Formula; Space group; experiment; Theory; Remark; Result
Ga3 La2 Mg1 Rh4; P-4m2; -; r²SCAN; -; "La 5d orbital occupancy per atom 2.0; occupied La 5d band center relative to the Fermi level -2.64 eV; La 4f orbital occupancy per atom 0.2; occupied La 4f band center relative to the Fermi level -1.84 eV; Rh 4d orbital occupancy per atom 8.5; occupied Rh 4d band center relative to the Fermi level -2.38 eV"
As1 Ge1 V1; P4/nmm; -; r²SCAN; -; "Vzz at the V nucleus -4.84 ×10²¹ V/m²; η of the EFG at V 0.00; V quadrupolar coupling constant CQ (absolute value) 6.08 MHz; highest V NQR frequency 1.30 MHz; Vzz at the Ge nucleus -9.84 ×10²¹ V/m²; η of the EFG at Ge 0.00"
LaMnO3; C2/c; -; r²SCAN+U; -; "plasma energy ħω_p 1.47 eV; r.m.s. Fermi speed 4.49 ×10⁵ m/s; bulk resistivity × electron mean free path 111 ×10⁻¹⁶ Ω m²; min. plasma freq. 1.36 eV; largest principal value of ωp 1.58 eV; ρλ product along the best axis 102 ×10⁻¹⁶ Ω m²"
Ag2 S4 Sb1 Te1; C2/c; -; r²SCAN; -; "nearest-neighbour Ag–S distance 2.53 Å; nearest-neighbour Te–S distance 2.66 Å; nearest-neighbour Sb–S distance 2.78 Å"
Pd1 Pt2 Te2; P-1; -; HSE; -; calculated band gap Eg 0.00 eV
Ba4 La1 O12 Zr3; Im-3m; -; r²SCAN; -; ΔHf -3.35 eV/atom
Ne; Fm-3m; Ne (Fm-3m): band gap = 21.58 eV (at an unstated temperature, by optical transmission, on a film); r²SCAN; -; non-SOC r2SCAN band gap 13.35 eV
Ag3 As1 O4; P-43n; band gap = 1.55 eV (powder, diffuse reflectance), band gap = 1.6 eV (powder); HSE; -; "calculated direct gap Eg^dir 1.38 eV; bandgap calculated with spin–orbit coupling (SOC) 1.23 eV; calculated minimum vertical band gap in the presence of SOC 1.34 eV"
As2 Hf1 Sn1; P-6m2; -; r²SCAN; -; "Vzz at the Hf nucleus -9.57 ×10²¹ V/m²; η of the EFG at Hf 0.00; Hf quadrupolar coupling constant CQ (absolute value) 780 MHz; highest Hf NQR frequency 167 MHz; Vzz at the Sn nucleus -1.74 ×10²¹ V/m²; η of the EFG at Sn 0.00"
Ni4 Sc3 Si2 Sn2; Immm; -; r²SCAN; -; "Vzz at the Ni nucleus -1.88 ×10²¹ V/m²; η of the EFG at Ni 0.76; Ni quadrupolar coupling constant CQ (absolute value) 7.38 MHz; highest Ni NQR frequency 4.03 MHz; Vzz at the Sn nucleus 10.5 ×10²¹ V/m²; η of the EFG at Sn 0.14"
C3H15Cl3MnNO3P; P21; -; r²SCAN+rVV10; -; mean atomic spin moment of manganese including its induced spin density 5 Bohr magnetons
Mg2ZnAl2; C2/c; -; r²SCAN; -; "ε2^inter(0.5 eV) 124; ε2^inter(0.75 eV) 101; ε2^inter(1 eV) 87; ε2^inter(1.25 eV) 62; ε2^inter(1.5 eV) 44; ε2^inter(2 eV) 29"
Cs3 F6 Gd1; I4/m; -; r²SCAN; -; net magnetic moment μ 0.70 μ_B/atom
La1 Mg1 Y1; I4mm; -; r²SCAN; -; "La 5d orbital occupancy per atom 2.6; occupied La 5d band center relative to the Fermi level -0.98 eV; La 4f orbital occupancy per atom 0.1; occupied La 4f band center relative to the Fermi level -0.56 eV; Y 4d orbital occupancy per atom 2.2; occupied Y 4d band center relative to the Fermi level -0.91 eV"
Nb2Rh3In; P4/mmm; -; r²SCAN; -; density of states at the Fermi level 0.72 per eV per atom
FeNiPt3; C2/c; -; r²SCAN; -; "Fe 3d orbital occupancy per atom 6.4; occupied Fe 3d band center relative to the Fermi level -3.80 eV; Ni 3d orbital occupancy per atom 8.7; occupied Ni 3d band center relative to the Fermi level -2.09 eV; Pt 5d orbital occupancy per atom 9.0; occupied Pt 5d band center relative to the Fermi level -3.68 eV"
Fe1 Sn2 Ta6; P-62m; -; r²SCAN; -; "average Bader charge of Ta 0.60 e; average Bader charge of Fe -1.41 e; average Bader charge of Sn -1.09 e"
In1 Si2 Y2; P4/mbm; -; r²SCAN; metallic, and in good metals electrons carry most of the heat; "Pugh ratio (K/G) 1.51; compressional wave velocity 5.26 km s⁻¹; transverse elastic wave velocity vt 3.12 km s⁻¹; vm 3.45 km s⁻¹; Debye temperature (ΘD) 368 K; κL,min 0.82 W/(m K)"
Ac1 Ba1 O6 Pu1; P-31c; -; r²SCAN; -; "Pu atomic magnetic moment μ(Pu) 1.17 Bohr magnetons; O atomic magnetic moment μ(O) -0.06 Bohr magnetons"
Al2 O4 Ra1; P6₃22; -; r²SCAN; -; "nearest-neighbour Al–O distance 1.75 Å; nearest-neighbour Ra–O distance 2.96 Å"
Ag2 F6 Sr1; Cmcm; -; r²SCAN; -; "nearest-neighbour Ag–F distance 2.06 Å; nearest-neighbour Sr–F distance 2.44 Å"
B1 Mg2 Ni6; Fm-3m; -; r²SCAN; -; B0 166 GPa
Ca2 Pd5 Zn12; R-3m; -; r²SCAN; -; "R at λ = 450 nm 62 %; R at λ = 550 nm 73 %; R at λ = 633 nm 75 %; R at λ = 650 nm 75 %"
TlMoCl5; P-1; -; r²SCAN+U+rVV10; -; "VB effective density of states at 300 K 8.6e+19 per cm³; separation of the two highest valence bands in the VBM spin channel 0.01 eV; ΔE to VB top of opposite spin 0.69 eV"